Simulation summary

compound & space group & case & experiment & functional & remark & highest zone-center phonon frequency [cm-1] \\
\hline
InGa2 & Fd-3m & - & - & DFT (PBEsol) & without LO-TO splitting & 213 \\
TaPt2 & Cmcm & +4.5% shear strain between [001] and [100] & - & DFT (PBEsol) & without LO-TO splitting & 181 \\
Pt2PdGa & Fmmm & - & - & MACE-MPA-0 (machine-learned potential) & without LO-TO splitting & 225 \\
RhPSe & P213 & - & - & DFT (PBEsol) & without LO-TO splitting & 391 \\
BeZnCd4S6 & Cm & - & - & r2SCAN meta-GGA & without LO-TO splitting & 485 \\
HfTaTi2N2 & Pm & - & - & PET-MAD-S 1.6 (machine-learned potential) & without LO-TO splitting & 584 \\
In3GaP3Sb & Pmm2 & - & - & PET-OMAD-S (machine-learned potential) & without LO-TO splitting & 330 \\
HgSb2S2Cl2 & C2/m & with the lattice vectors of HgSb2Se2Cl2 & - & r2SCAN meta-GGA & without LO-TO splitting & 313 \\
Sc2S & P-3m1 & uniaxial strain ∥ [1-100]: +3.6%, transverse dimensions constant & - & PET-MAD-S 1.6 (machine-learned potential) & without LO-TO splitting & 319 \\
Zr6ScGa2P3 & C2/m & - & - & MACE-MPA-0 (machine-learned potential) & without LO-TO splitting & 388 \\
InGa2AlAs4 & P3m1 & - & - & HSE06 hybrid DFT & without LO-TO splitting & 370 \\
chalcopyrite CuInS2 & I-42d & -1% biaxial strain in the (100) plane & unstrained CuInS2 (I-42d): highest zone-centre phonon 328 cm⁻¹ (infrared spectroscopy) & DFT (PBEsol) & without LO-TO splitting & 322 \\
Sn2PtS6 & P-3m1 & with the lattice vectors of Sn2PtSe6 & - & rVV10 & without LO-TO splitting & 297 \\
Ir4Ni & R-3m & (0001)-plane biaxial strain: -3%, cell clamped out of plane & - & PET-OMat-S (machine-learned potential) & without LO-TO splitting & 279 \\
InAl2N3 & P-3m1 & +2% uniaxial strain parallel to [1-100] & - & DFT (PBEsol) & without LO-TO splitting & 693 \\
AlCu & P6/mmm & -1.2% uniaxial strain parallel to [1-100] & - & HSE06 hybrid DFT & doubtful: differences from other cells or methods may come from unequal k-meshes, smearings or other settings; without LO-TO splitting & 345 \\
ZrNi6Al & P4/mmm & at 4 GPa & - & EAM (force field) & without LO-TO splitting & 342 \\
Pb3Cd2S2Se3 & R3m & - & - & DFT (PBEsol) & without LO-TO splitting & 227 \\
CsBC & P-6m2 & - & - & r2SCAN meta-GGA & without LO-TO splitting & 746 \\
ThNBr & P4/nmm & -0.5% biaxial strain in the (001) plane & - & DFT-LDA & doubtful: it relaxed to a cell whose proportions differ from the given one's by over 8%; without LO-TO splitting & 565 \\
Bi2AsN & P4/mmm & with the lattice vectors of Y2AsN & - & DFT (PBEsol) & without LO-TO splitting & 198 \\
Zr2TiAg & P42/mmc & - & - & DFT (PBEsol) & without LO-TO splitting & 238 \\
NaLaRuH6 & F-43m & +2.25% [001]/[110] shear strain & - & r2SCAN meta-GGA & without LO-TO splitting & 1830 \\
Tl4AgBr3I2 & C2/m & with the lattice vectors of Tl4InBr3I2 & - & DFT (PBEsol) & without LO-TO splitting & 111 \\
HfTiIn & P4/nmm & - & - & HISS & without LO-TO splitting & 197 \\
GeSe & R-3m & - & GeSe (gamma, hexagonal layered, P63mc): highest zone-centre phonon 269 cm⁻¹ (Raman spectroscopy) & DFT-LDA & without LO-TO splitting & 251 \\
CuSn2 & Pnnm & - & - & DFT (PBEsol) & without LO-TO splitting & 215 \\
zinc-blende CdSe & F-43m & - & zone-centre TO phonon 169 cm⁻¹ (zincblende, 300 K) & DFT-LDA & without LO-TO splitting & 177 \\
Ba2SrNa & Cmmm & - & - & DFT (PBEsol) & doubtful: it relaxed to a cell whose proportions differ from the given one's by over 8%; without LO-TO splitting & 119 \\
Li2HgSiSe2Te2 & Fmm2 & - & - & PET-MAD-S 1.6 (machine-learned potential) & without LO-TO splitting & 399 \\
GaAl4PAs4 & Imm2 & - & - & r2SCAN meta-GGA & without LO-TO splitting & 430 \\
monoclinic Ba2BiTaO6 & - & (100) biaxial strain, ε = +3% & - & DFT (PBEsol) & without LO-TO splitting & 732 \\